Relaxed structures from a DFT study of interstitial Ni in MoSe2 (P63/mmc)

They can include metastable forms and reference structures, such as a clean host or a free molecule. Learned potentials proposed many of the starting structures, and made any amorphous part.

A periodic cell (Mo18NiSe36, charge -2), relaxed in r2SCAN+rVV10 with forces of up to 0.14 eV/Å left:
55
Lattice="9.916 0 0 4.958 8.5875 0 0 0 13.0926" pbc="T T T"
Ni 14.855 8.577 0.031
Se 1.63 0.943 1.574
Se 8.296 0.942 1.58
Se 4.964 0.969 1.621
Se 3.322 3.818 1.626
Se 6.599 3.816 1.642
Se 9.916 3.823 1.617
Se 4.958 6.728 1.569
Se 8.263 6.681 1.622
Se 11.565 6.683 1.628
Mo 3.315 1.912 3.302
Mo 6.605 1.901 3.309
Mo 9.915 1.907 3.274
Mo 4.95 4.782 3.312
Mo 8.257 4.765 3.283
Mo 11.575 4.751 3.279
Mo 6.603 7.64 3.276
Mo 13.228 7.641 3.279
Mo 9.901 7.654 3.282
Se 1.65 0.959 4.939
Se 8.278 0.957 4.945
Se 6.607 3.821 4.95
Se 9.919 3.82 4.934
Se 4.965 6.701 4.947
Se 8.265 6.681 4.938
Se 11.563 6.679 4.929
Se 4.96 0.961 4.956
Se 3.317 3.821 4.956
Se 6.608 1.908 8.145
Se 9.91 1.887 8.136
Se 4.955 4.767 8.15
Se 8.268 4.767 8.137
Se 11.556 4.768 8.132
Se 6.598 7.63 8.139
Se 9.914 7.625 8.131
Se 13.223 7.628 8.145
Se 3.312 1.91 8.154
Mo 1.647 0.948 9.803
Mo 4.973 0.934 9.803
Mo 8.271 0.947 9.807
Mo 3.299 3.836 9.807
Mo 6.617 3.823 9.802
Mo 9.924 3.803 9.776
Mo 4.958 6.682 9.809
Mo 8.268 6.688 9.78
Mo 11.561 6.678 9.786
Se 8.274 4.771 11.445
Se 3.309 1.905 11.456
Se 6.612 1.907 11.461
Se 9.918 1.851 11.512
Se 4.959 4.765 11.466
Se 11.554 4.768 11.461
Se 9.91 7.62 11.467
Se 13.25 7.649 11.508
Se 6.573 7.652 11.502

A periodic cell (Mo18NiSe36, charge -1, atomic moments summing to 0.9 μB), relaxed in r2SCAN+rVV10 with forces of up to 0.14 eV/Å left:
55
Lattice="9.916 0 0 4.958 8.5875 0 0 0 13.0926" pbc="T T T"
Ni 14.858 8.579 0.026
Se 1.626 0.942 1.583
Se 8.295 0.945 1.586
Se 4.962 0.966 1.618
Se 3.314 3.821 1.62
Se 6.606 3.82 1.629
Se 9.917 3.823 1.614
Se 4.962 6.723 1.58
Se 8.264 6.683 1.616
Se 11.569 6.685 1.618
Mo 3.307 1.909 3.286
Mo 6.604 1.904 3.292
Mo 9.913 1.91 3.275
Mo 4.95 4.775 3.293
Mo 8.259 4.769 3.276
Mo 11.571 4.763 3.273
Mo 6.607 7.635 3.277
Mo 9.909 7.644 3.274
Mo 13.223 7.637 3.276
Se 1.652 0.959 4.933
Se 4.959 0.962 4.94
Se 8.271 0.958 4.936
Se 3.313 3.818 4.941
Se 6.61 3.821 4.939
Se 9.92 3.823 4.932
Se 4.962 6.691 4.937
Se 8.268 6.683 4.934
Se 11.568 6.683 4.928
Se 9.912 1.898 8.146
Se 8.265 4.767 8.149
Se 11.56 4.77 8.147
Se 6.604 7.629 8.147
Se 9.915 7.624 8.147
Se 3.307 1.906 8.156
Se 6.605 1.906 8.15
Se 4.954 4.764 8.152
Se 13.22 7.628 8.151
Mo 4.966 0.943 9.811
Mo 1.651 0.951 9.806
Mo 8.267 0.953 9.806
Mo 3.303 3.825 9.812
Mo 6.614 3.818 9.809
Mo 9.924 3.811 9.795
Mo 4.961 6.678 9.807
Mo 8.268 6.685 9.797
Mo 11.568 6.679 9.803
Se 3.304 1.903 11.466
Se 6.611 1.904 11.468
Se 9.914 1.858 11.503
Se 4.957 4.766 11.47
Se 8.267 4.767 11.458
Se 11.561 4.766 11.468
Se 6.574 7.647 11.496
Se 9.911 7.623 11.47
Se 13.253 7.649 11.499

A periodic cell (Mo18NiSe36, charge -2), relaxed in HSE06:
55
Lattice="9.916 0 0 4.958 8.5875 0 0 0 13.0926" pbc="T T T"
Ni 14.855 8.577 0.031
Se 1.629 0.942 1.596
Se 8.295 0.941 1.601
Se 4.962 0.968 1.643
Se 3.32 3.817 1.648
Se 9.915 3.822 1.639
Se 4.957 6.727 1.59
Se 8.262 6.68 1.643
Se 11.564 6.682 1.649
Se 6.598 3.815 1.664
Mo 3.315 1.912 3.302
Mo 6.605 1.901 3.309
Mo 9.915 1.907 3.274
Mo 4.95 4.782 3.312
Mo 8.258 4.765 3.283
Mo 11.576 4.751 3.279
Mo 6.603 7.64 3.276
Mo 13.228 7.641 3.279
Mo 9.901 7.654 3.282
Se 1.649 0.958 4.917
Se 4.959 0.96 4.935
Se 8.277 0.956 4.923
Se 3.316 3.82 4.934
Se 6.606 3.82 4.928
Se 9.918 3.819 4.913
Se 4.963 6.7 4.925
Se 8.264 6.68 4.916
Se 11.562 6.678 4.907
Se 3.314 1.911 8.176
Se 6.61 1.909 8.167
Se 9.911 1.889 8.158
Se 4.956 4.768 8.171
Se 8.27 4.768 8.159
Se 11.557 4.769 8.154
Se 6.599 7.631 8.161
Se 9.915 7.626 8.153
Se 13.224 7.629 8.166
Mo 1.646 0.948 9.803
Mo 4.973 0.934 9.803
Mo 8.271 0.947 9.807
Mo 3.299 3.836 9.807
Mo 6.617 3.823 9.802
Mo 9.923 3.803 9.776
Mo 4.958 6.682 9.809
Mo 8.268 6.688 9.78
Mo 11.56 6.678 9.786
Se 3.31 1.906 11.435
Se 6.613 1.908 11.44
Se 4.96 4.766 11.445
Se 8.275 4.773 11.424
Se 11.555 4.769 11.439
Se 9.911 7.622 11.445
Se 9.919 1.852 11.491
Se 13.251 7.65 11.487
Se 6.574 7.653 11.48

A periodic cell (Mo18NiSe36, charge -1, net moment 1 μB), relaxed in HSE06 with forces of up to 0.15 eV/Å left:
55
Lattice="9.916 0 0 4.958 8.5875 0 0 0 13.0926" pbc="T T T"
Ni 9.91 0.006 0.004
Se 9.916 3.803 1.643
Se 4.952 6.724 1.631
Se 1.65 0.961 1.683
Se 4.96 0.976 1.662
Se 8.271 0.964 1.68
Se 3.309 3.832 1.686
Se 6.63 3.817 1.655
Se 8.264 6.681 1.665
Se 11.557 6.685 1.659
Mo 3.31 1.91 3.304
Mo 6.608 1.918 3.302
Mo 9.913 1.924 3.317
Mo 4.996 4.722 3.325
Mo 8.291 4.759 3.291
Mo 11.517 4.776 3.29
Mo 6.619 7.634 3.306
Mo 9.909 7.65 3.292
Mo 13.185 7.641 3.304
Se 1.657 0.955 4.941
Se 4.96 0.967 4.937
Se 8.259 0.956 4.938
Se 3.291 3.829 4.924
Se 6.642 3.808 4.949
Se 4.951 6.666 4.928
Se 8.27 6.676 4.925
Se 11.553 6.681 4.929
Se 9.916 3.818 4.954
Se 4.959 4.769 8.133
Se 8.237 4.779 8.141
Se 6.616 7.629 8.147
Se 9.913 7.621 8.149
Se 13.215 7.628 8.143
Se 3.32 1.907 8.156
Se 6.603 1.911 8.159
Se 9.921 1.919 8.158
Se 11.577 4.758 8.165
Mo 1.688 0.945 9.78
Mo 4.965 0.938 9.793
Mo 8.251 0.948 9.777
Mo 3.355 3.814 9.795
Mo 6.586 3.828 9.794
Mo 9.879 3.861 9.77
Mo 4.962 6.664 9.769
Mo 8.267 6.672 9.785
Mo 11.562 6.678 9.784
Se 3.315 1.903 11.425
Se 6.61 1.906 11.419
Se 9.921 1.869 11.44
Se 4.96 4.783 11.44
Se 8.243 4.773 11.433
Se 11.566 4.757 11.403
Se 6.6 7.627 11.409
Se 9.914 7.615 11.426
Se 13.226 7.626 11.404

A periodic cell (Mo18NiSe36, charge +2), relaxed in HSE06 with forces of up to 0.11 eV/Å left:
55
Lattice="9.916 0 0 4.958 8.5875 0 0 0 13.0926" pbc="T T T"
Ni 3.3 1.904 0.493
Se 1.576 0.908 1.684
Se 5.034 0.911 1.682
Se 8.264 0.957 1.679
Se 6.616 3.818 1.673
Se 9.915 3.818 1.672
Se 3.308 3.903 1.681
Se 4.963 6.675 1.678
Se 8.266 6.675 1.672
Se 11.569 6.677 1.674
Mo 3.299 1.904 3.296
Mo 6.62 1.917 3.318
Mo 9.897 1.917 3.319
Mo 4.97 4.773 3.318
Mo 8.261 4.769 3.304
Mo 11.549 4.775 3.317
Mo 6.608 7.611 3.319
Mo 9.911 7.613 3.317
Mo 13.217 7.629 3.313
Se 1.655 0.959 4.934
Se 4.954 0.96 4.933
Se 3.305 3.816 4.932
Se 8.261 0.956 4.953
Se 6.62 3.826 4.951
Se 9.909 3.825 4.951
Se 4.955 6.681 4.953
Se 8.264 6.675 4.951
Se 11.569 6.682 4.953
Se 6.625 1.91 8.148
Se 9.902 1.908 8.149
Se 4.969 4.778 8.148
Se 11.558 4.778 8.148
Se 6.606 7.617 8.149
Se 9.919 7.616 8.147
Se 3.306 1.906 8.157
Se 8.264 4.769 8.17
Se 13.22 7.63 8.168
Mo 1.629 0.94 9.766
Mo 4.993 0.938 9.766
Mo 8.268 0.962 9.792
Mo 6.611 3.817 9.791
Mo 9.927 3.816 9.791
Mo 3.309 3.857 9.767
Mo 4.966 6.68 9.792
Mo 8.268 6.692 9.792
Mo 11.566 6.678 9.79
Se 3.307 1.908 11.313
Se 6.609 1.903 11.423
Se 9.916 1.902 11.423
Se 4.953 4.773 11.423
Se 8.263 4.771 11.422
Se 11.571 4.774 11.425
Se 6.605 7.637 11.423
Se 9.92 7.635 11.425
Se 13.219 7.632 11.425

A periodic cell (Mo18NiSe36), relaxed in DD-RSH-CAM with forces of up to 0.25 eV/Å left:
55
Lattice="9.916 0 0 4.958 8.5875 0 0 0 13.0926" pbc="T T T"
Ni 3.294 1.904 0.519
Se 1.548 0.894 1.682
Se 5.06 0.901 1.678
Se 8.262 0.96 1.682
Se 6.623 3.824 1.683
Se 9.908 3.822 1.676
Se 3.31 3.936 1.674
Se 4.96 6.679 1.682
Se 8.264 6.669 1.677
Se 11.566 6.68 1.687
Mo 3.305 1.914 3.277
Mo 6.637 1.928 3.33
Mo 9.874 1.93 3.33
Mo 4.987 4.783 3.328
Mo 8.265 4.77 3.316
Mo 11.538 4.778 3.323
Mo 6.609 7.582 3.33
Mo 9.906 7.598 3.325
Mo 13.217 7.63 3.32
Se 1.666 0.961 4.927
Se 4.945 0.96 4.933
Se 3.306 3.807 4.932
Se 8.262 0.952 4.97
Se 6.624 3.826 4.963
Se 9.91 3.825 4.965
Se 4.955 6.678 4.969
Se 8.267 6.67 4.966
Se 11.567 6.678 4.958
Se 3.305 1.908 8.139
Se 6.625 1.912 8.137
Se 9.902 1.911 8.137
Se 4.969 4.778 8.137
Se 11.559 4.778 8.136
Se 6.607 7.62 8.135
Se 9.919 7.62 8.136
Se 8.265 4.771 8.158
Se 13.219 7.632 8.157
Mo 1.629 0.94 9.758
Mo 4.99 0.94 9.759
Mo 8.267 0.96 9.788
Mo 6.612 3.818 9.787
Mo 9.925 3.816 9.787
Mo 3.309 3.852 9.76
Mo 4.966 6.68 9.787
Mo 8.267 6.689 9.786
Mo 11.566 6.678 9.787
Se 3.305 1.905 11.299
Se 6.61 1.903 11.422
Se 9.918 1.901 11.422
Se 4.955 4.772 11.421
Se 8.265 4.771 11.423
Se 11.572 4.771 11.424
Se 6.607 7.636 11.421
Se 9.919 7.634 11.423
Se 13.22 7.63 11.424

A periodic cell (Mo18NiSe36, charge -2), relaxed in DD-RSH-CAM with forces of up to 0.13 eV/Å left:
55
Lattice="9.916 0 0 4.958 8.5875 0 0 0 13.0926" pbc="T T T"
Ni 14.855 8.577 0.031
Se 1.629 0.943 1.595
Se 8.295 0.941 1.6
Se 4.963 0.968 1.642
Se 3.321 3.818 1.647
Se 9.915 3.822 1.638
Se 4.957 6.727 1.589
Se 8.262 6.68 1.643
Se 11.564 6.682 1.649
Se 6.598 3.815 1.663
Mo 3.315 1.912 3.302
Mo 6.605 1.901 3.309
Mo 9.915 1.907 3.274
Mo 4.95 4.782 3.312
Mo 8.258 4.765 3.283
Mo 11.575 4.751 3.279
Mo 6.603 7.64 3.276
Mo 13.228 7.641 3.279
Mo 9.901 7.654 3.282
Se 1.649 0.959 4.918
Se 4.959 0.96 4.935
Se 8.277 0.957 4.924
Se 3.316 3.82 4.935
Se 6.606 3.82 4.929
Se 9.918 3.819 4.914
Se 4.963 6.7 4.926
Se 8.264 6.68 4.917
Se 11.562 6.678 4.908
Se 3.313 1.911 8.175
Se 6.609 1.908 8.166
Se 9.911 1.888 8.157
Se 4.956 4.768 8.17
Se 8.27 4.768 8.158
Se 11.557 4.768 8.153
Se 6.599 7.631 8.16
Se 9.915 7.626 8.152
Se 13.224 7.629 8.165
Mo 1.646 0.948 9.803
Mo 4.973 0.934 9.803
Mo 8.271 0.947 9.807
Mo 3.299 3.836 9.807
Mo 6.617 3.823 9.802
Mo 9.923 3.803 9.776
Mo 4.958 6.682 9.809
Mo 8.268 6.688 9.78
Mo 11.561 6.678 9.786
Se 3.31 1.906 11.435
Se 6.613 1.907 11.441
Se 4.96 4.766 11.446
Se 8.275 4.772 11.425
Se 11.555 4.769 11.44
Se 9.911 7.621 11.446
Se 9.919 1.852 11.492
Se 13.251 7.649 11.488
Se 6.574 7.653 11.481

A periodic cell (Mo18NiSe36, charge -1, net moment 1 μB), relaxed in DD-RSH-CAM with forces of up to 0.16 eV/Å left:
55
Lattice="9.916 0 0 4.958 8.5875 0 0 0 13.0926" pbc="T T T"
Ni 9.91 -0.001 0.001
Se 3.279 3.809 1.648
Se 1.657 0.996 1.666
Se 4.954 0.962 1.677
Se 8.266 0.961 1.714
Se 6.611 3.806 1.678
Se 9.914 3.81 1.673
Se 4.986 6.686 1.714
Se 8.261 6.685 1.686
Se 11.573 6.687 1.681
Mo 3.3 1.921 3.317
Mo 6.592 1.905 3.318
Mo 9.93 1.92 3.334
Mo 4.906 4.689 3.31
Mo 8.276 4.75 3.309
Mo 11.556 4.761 3.308
Mo 9.917 7.645 3.312
Mo 13.212 7.631 3.33
Mo 6.644 7.735 3.331
Se 6.616 3.812 4.945
Se 4.991 6.656 4.924
Se 8.27 6.677 4.942
Se 11.564 6.678 4.948
Se 1.668 0.999 4.996
Se 4.954 0.959 4.953
Se 8.262 0.957 4.954
Se 3.285 3.81 4.968
Se 9.914 3.825 4.957
Se 3.31 1.909 8.138
Se 6.603 1.91 8.143
Se 4.96 4.762 8.129
Se 8.257 4.775 8.14
Se 11.588 4.777 8.118
Se 6.612 7.631 8.132
Se 9.919 7.628 8.133
Se 13.206 7.59 8.091
Se 9.883 1.931 8.161
Mo 4.957 0.942 9.774
Mo 8.23 0.855 9.755
Mo 1.663 0.956 9.757
Mo 3.319 3.826 9.778
Mo 6.598 3.837 9.777
Mo 9.966 3.898 9.775
Mo 4.945 6.667 9.752
Mo 8.281 6.682 9.767
Mo 11.572 6.666 9.768
Se 3.301 1.901 11.405
Se 6.612 1.902 11.4
Se 9.889 1.902 11.373
Se 4.96 4.777 11.414
Se 8.262 4.781 11.408
Se 11.594 4.779 11.436
Se 6.608 7.626 11.373
Se 9.919 7.625 11.409
Se 13.217 7.592 11.417

A periodic cell (Mo18NiSe36, charge +2, net moment 2 μB), relaxed in DD-RSH-CAM with forces of up to 0.12 eV/Å left:
55
Lattice="9.916 0 0 4.958 8.5875 0 0 0 13.0926" pbc="T T T"
Ni 3.251 1.884 0.438
Se 1.517 0.874 1.744
Se 5.053 0.922 1.71
Se 8.262 0.963 1.708
Se 6.633 3.831 1.696
Se 9.911 3.82 1.694
Se 3.326 3.922 1.712
Se 4.964 6.675 1.708
Se 8.263 6.674 1.694
Se 11.57 6.682 1.692
Mo 3.295 1.902 3.312
Mo 6.625 1.932 3.343
Mo 4.987 4.771 3.344
Mo 8.271 4.774 3.33
Mo 11.548 4.776 3.333
Mo 9.91 7.612 3.333
Mo 13.215 7.628 3.34
Mo 9.884 1.925 3.358
Mo 6.611 7.595 3.359
Se 1.658 0.957 4.968
Se 4.951 0.961 4.954
Se 8.255 0.954 4.99
Se 3.307 3.808 4.954
Se 6.632 3.828 4.987
Se 9.919 3.832 4.988
Se 4.954 6.672 4.991
Se 8.279 6.674 4.989
Se 11.564 6.677 4.978
Se 3.309 1.909 8.126
Se 6.635 1.913 8.114
Se 9.899 1.908 8.12
Se 4.975 4.788 8.113
Se 8.264 4.771 8.147
Se 11.55 4.785 8.113
Se 6.603 7.617 8.12
Se 9.92 7.609 8.113
Se 13.217 7.629 8.146
Mo 1.617 0.934 9.74
Mo 5.016 0.926 9.731
Mo 3.309 3.882 9.731
Mo 8.268 0.962 9.774
Mo 6.606 3.814 9.769
Mo 9.929 3.813 9.77
Mo 4.968 6.679 9.774
Mo 8.266 6.695 9.771
Mo 11.56 6.674 9.772
Se 3.327 1.92 11.219
Se 6.612 1.9 11.403
Se 9.917 1.901 11.405
Se 4.954 4.774 11.403
Se 8.262 4.769 11.401
Se 11.569 4.772 11.408
Se 6.606 7.635 11.406
Se 9.919 7.631 11.408
Se 13.216 7.628 11.407
